First-principles data

SCAN run on baddeleyite-type TiO2 [P2_1/c] finished: computed min. direct gap = 2.675 eV [measured: TiO2 (anatase, I41/amd): smallest direct gap = 3.98 eV (experiment quoted from earlier work)]